Computed values

GGA-PBEsol run on rhombohedral CoGe (R-3m, no. 166) finished: average volume per atom = 12 Å3/atom
SCAN run on monoclinic GeSi13C2 (Cm, no. 8), neutral Si vacancy (site 8 of 10), 32-atom cell, from the pure elements (remark: doubtful: it includes the strain energy of another functional's geometry) finished: energy of formation = 1.9 eV
HSE run on monoclinic Zn3Ta2O8 (C2/c, no. 15), Sb atom occupying a Zn lattice site (site 2 of 2), 1 in 6 (remark: doubtful: two programs disagree under PBEsol) finished: substitutional energy = 3.8 eV
GGA-PBEsol run on orthorhombic Ga3Al2P3Sb2(100) surface (Imm2, no. 44), 4.0 Å film finished: ionisation energy = 5.4 eV
GGA-PBEsol run on CrB-type ZrAl (Cmcm, no. 63), Na atom occupying a Zr lattice site, 1 in 12 finished: substitutional energy = 2.5 eV
GGA-PBEsol run on trigonal Cd7ZnTe8 (P3m1, no. 156), As atom occupying a Te lattice site (site 3 of 8), 1 in 24 (remark: doubtful) finished: calculated largest energy gap near the Fermi level = 0.449 eV
GGA-PBEsol run on orthorhombic CuBSSe (I212121, no. 24) finished: Θ_D (elastic) = 452.6 K
r²SCAN run on tetragonal TiTaMo2 (P4/mmm, no. 123), neutral Mo antisite on the Ta site, 32-atom cell finished: average nearest-neighbor outward relaxation at the defect site = -0.041 Å, maximum host-atom displacement Δr_max = 0.041 Å
r²SCAN run on monoclinic Sc6O5(010) surface (C2/m, no. 12), 9.4 Å film finished: work function Φ = 2.9 eV
BLYP run on orthorhombic Au4Bi4O4Se3S (Imm2, no. 44) finished: calculated bandgap = 0.0 eV
GGA-PBEsol run on Sc2ZrIn (I-4m2) finished: density of states within about 0.2 eV of the Fermi energy = 1.300 states/eV per atom, average Fermi velocity = 1.802 10⁵ m/s
HSE run on tetragonal Ti2Fe2Rh2GaAl (P-4m2, no. 115), Nb atom occupying a Ti lattice site (site 2 of 2), 1 in 8 finished: calculated largest energy gap near the Fermi level = 0.992 eV, calculated energy gap between occupied and unoccupied states = 0.000 eV
HISS run on monoclinic RbSmC2O6 (C2/c, no. 15) finished: magnetic moment = 0.5 μB/atom
r²SCAN run on FeNi3P2 (C2/c) finished: density of states within about 0.4 eV of the Fermi energy = 0.425 states/eV per atom
GGA-PBEsol run on cubic NbIrCuAl(110) surface (F-43m, no. 216), 8.7 Å film finished: γ_surf = 2.2 J m-2
HSE run on Sc2Co3Ga (R-3m), neutral O interstitial, 24-atom cell, from the pure elements (remark: doubtful: it includes the strain energy of another functional's geometry) finished: energy of formation = -10.6 eV
GGA-PBEsol run on NiAs-type SnCu, Re atom occupying a Sn lattice site, 1 in 16 (remark: doubtful) finished: substitutional energy = 3.8 eV
MACE-MPA-0 (machine-learned potential) run on tetragonal SrMgZnGa2 (I-4m2, no. 119) finished: average volume per atom = 23 Å3/atom
r²SCAN run on trigonal CsCaInBr6(11-20) surface (P312, no. 149), 3.6 Å film finished: CBM depth below vacuum = 3.4 eV
r²SCAN run on monoclinic Ga2S3, Rh atom occupying a Ga lattice site (site 2 of 2), 1 in 12 finished: substitutional energy = 2.8 eV
GGA-PBEsol run on cubic Ba2ZrSnO6 (Fm-3m, no. 225), Pb atom occupying a Sn lattice site, 1 in 4 finished: calculated largest energy gap near the Fermi level = 2.624 eV, calculated energy gap between occupied and unoccupied states = 2.624 eV; vs experiment: undoped BaZr0.5Sn0.5O3 (alloy, Pm-3m): band gap 4.2 eV (UV-vis diffuse reflectance at room temperature)
PET-OMat-S (machine-learned potential) run on monoclinic SrSbS2I(110) surface (P21/m, no. 11), 8.4 Å film (remark: doubtful: the cells may differ in a second way, such as a distortion that only some of them made, so their differences needn't come from the stated change) finished: γ_surf = 0.1 J m-2
r²SCAN run on orthorhombic CaZrO3, Cd atom occupying a Zr lattice site, 1 in 8 finished: substitutional energy = 11.1 eV
SCAN+rVV10 run on Cs2PdH2 (I4/mmm), Ba substituting for Cs, 1 in 10 (remark: doubtful: it includes the strain energy of another functional's geometry) finished: substitutional energy = -0.4 eV
r2SCAN+D3(BJ)-ATM run on hexagonal Y3PtZn3Si2(10-10) surface (P-62m, no. 189), 17.6 Å film finished: calculated bandgap = 0.0 eV
r²SCAN run on BaSrGeS4 (P21/m) finished: calculated bandgap = 3.0 eV
GGA-PBEsol run on trigonal CaPdIn (P31m, no. 157), Li atom occupying a Pd lattice site (next to 3 Ca and 6 In), 1 in 9 finished: substitutional energy = 1.2 eV
r²SCAN run on tetragonal MgAg2Cu(100) surface (I4/mmm, no. 139), 10.0 Å film finished: work function Φ = 4.0 eV
HSE06+D3(BJ) run on AuAlS2 (Ibam), Cd substituting for Al, 1 in 8 finished: calculated largest energy gap near the Fermi level = 1.936 eV, calculated energy gap between occupied and unoccupied states = 0.000 eV
rev-vdW-DF2 run on monoclinic SnSe2 (C2/m, no. 12) finished: average volume per atom = 26 Å3/atom; vs experiment: SnSe2 (P-3m1): volume 25.73 Å³/atom (diffraction)
HSE run on triclinic In5Ga3Sb8 (P1, no. 1), Ge atom occupying a Ga lattice site (site 3 of 3), 1 in 6 (remark: doubtful: it includes the strain energy of another functional's geometry) finished: substitutional energy = 1.2 eV
r2SCAN+rVV10 run on trigonal Ca3Fe3Si2SbO14 (P321, no. 150), neutral Sb antisite on the Fe site, 46-atom cell (remark: not the ground state) finished: total magnetic moment per cell = 23 μB, largest atomic spin magnetic moment = 3.806 μB